DFT results

DFT-PBEsol run on YLiO2 (yttrium lithium oxide) (P6_3/mmc) finished: atomic volume = 14.8 Å³/atom [experimental value: YLiO2 (P21/c): volume = 12.87 Å³/atom (diffraction)]
DFT-HSE06 run on Li2HgSiSe4 (I-4) finished: frequency of the lowest Γ-point optical mode (negative values denote imaginary frequencies) = 46.71 cm⁻¹